AlB2-type ScB₂ (space group P6/mmm)
functional: DFT (PBEsol)
resistivity from phonons at 300 K (in the basal plane): 7.457 μΩ cm
resistivity from phonons at 300 K (along c): 8.667 μΩ cm
electron-phonon coupling constant λ: 0.303
electrons' mean free path at 300 K: 13.82 nm
experiment: resistivity = 15 μΩ cm (295 K)

antiperovskite Ca₃NSb, (111) in-plane biaxial strain of -1%
functional: PET-OMAD-S (machine-learned potential)
mean lattice thermal conductivity at 300 K: 6.336 W/(m K)
lattice thermal conductivity across the c axis at 300 K: 6.501 W/(m K)
lattice thermal conductivity along the c axis at 300 K: 6.008 W/(m K)
mean lattice thermal conductivity at 300 K with a single isotope of each element: 6.443 W/(m K)

Pd, at a pressure of 6 GPa
functional: r2SCAN meta-GGA
electron-phonon coupling constant λ: 0.368
electrons' mean free path at 300 K: 8.514 nm

AlB2-type HfB₂
functional: r2SCAN meta-GGA
density of states within about 0.2 eV of the Fermi level: 0.090 states/eV per atom
Drude plasma energy (mean over directions): 4.775 eV
Drude plasma energy (in the basal plane): 4.842 eV
Drude plasma energy (along c): 4.638 eV
resistivity times mean free path, ρλ (mean over directions): 22.19 10⁻¹⁶ Ω m²
resistivity times mean free path, ρλ (in the basal plane): 21.55 10⁻¹⁶ Ω m²